Crystal  Space group  System  Method  Remark  Result  observed
TaZrS3Te  P3m1  -  optB86b-vdW  -  density of states N(E) averaged over approximately EF ± 0.2 eV 0.607 states/eV per atom  -
Ta4NiPd5  Cmmm  -  PBEsol  -  Debye temperature ΘD from the average sound velocity 315.9 K  -
BaLaAuTe3  P21/m  -  PET-OMAD-S (machine-learned potential)  -  bulk elastic modulus 33 GPa  -
BaSnO3  R-3c  -  PBEsol  -  unit-cell edge length a 5.832 Å; lattice parameter c 14.27 Å; mass per unit volume 7.208 g cm⁻³; nearest-neighbor distance averaged over all atoms 2.215 Å; average distance from Sn to its 6 nearest neighbors 2.063 Å  BaSnO3 (cubic, Pm-3m): density 7.24 g/cm³ (298 K)
Cs2Li2PtO4  C2/m  -  r2SCAN+D3(BJ)-ATM  doubtful  ε(0) 12.6  -
Ti2NAs  R3m  -  r2SCAN  -  ρ(300 K) 23.3 μΩ-cm  -
GaTeS  Cmcm  under 4.5 GPa pressure  PBEsol  without LO-TO splitting  ω_max(Γ) 291 1/cm  -
Ba  Cmcm  -  LDA  -  V/N 54.1 A^3/atom  Ba (Im-3m): volume 62.50 Å³/atom (5 K, diffraction)
CoCu2Sn2  P3m1  at 16 GPa  PBEsol  -  V/N 14.4 A^3/atom  -
CdAg2SnS4  I-4  -  r2SCAN  -  computed direct band gap 0.807 eV  -
ordered AlTe0.5S0.5  C2/m  -  HSE06+D3(BJ)  -  V/N 25.3 A^3/atom  -
TiVC  R-3m  -  SG4  -  formation enthalpy -0.58 eV per atom  -
Sr4SbBiO  I4mm  -  r2SCAN-L  -  effective mass of electrons 0.25 m_e  -
CuWSe4  P2/c  -  HISS  -  V/N 19.7 A^3/atom  -
V3Mo5  Im-3m  -  r2SCAN  -  unit-cell edge length a 6.166 Å; mass per unit volume 8.961 g cm⁻³; nearest-neighbor distance averaged over all atoms 2.670 Å  -
KHBr2  R-3m  keeping the KHCl2 lattice  HSE06  -  computed band-gap energy 5.85 eV  -
Ti6N  P-31m  +1.5% (0001) biaxial strain  MS-PBEl  -  density of states N(E) averaged over approximately EF ± 0.2 eV 0.759 states/eV per atom; E_strain 5.957 meV atom⁻¹; half-trace of the in-plane stress tensor (compression negative) 4.024 GPa  -
V2TiSiC4  P3m1  +1.5% uniaxial strain along [0001]  LDA  -  V/N 11.1 A^3/atom  -
MoRu5Al4  P4/mmm  -  r2SCAN  -  density of states N(E) averaged over approximately EF ± 0.2 eV 0.721 states/eV per atom  -
CdHgSTe  Pmm2  -  GAM  -  formation enthalpy -0.24 eV per atom  -
BaNiPF  P4/nmm  -0.8% (001) biaxial strain  r2SCAN  -  unit-cell edge length a 4.033 Å; lattice parameter c 9.136 Å; mass per unit volume 5.497 g cm⁻³; nearest-neighbor distance averaged over all atoms 2.429 Å; distance from phosphorus to the closest atom in its first coordination shell 2.253 Å; maximum first-shell bond length around phosphorus 2.253 Å  -
Mg3BN3  P4/mmm  -1.6% (001) biaxial strain  r2SCAN  -  E_strain 5.624 meV atom⁻¹; half-trace of the in-plane stress tensor (compression negative) -5.221 GPa  -
NaLiCdSnTe4  I-4  -  PBEsol  doubtful  effective mass of electrons 0.22 m_e  -
L10 VPt  -  -  optB88-vdW  without LO-TO splitting  ω_max(Γ) 222 1/cm  -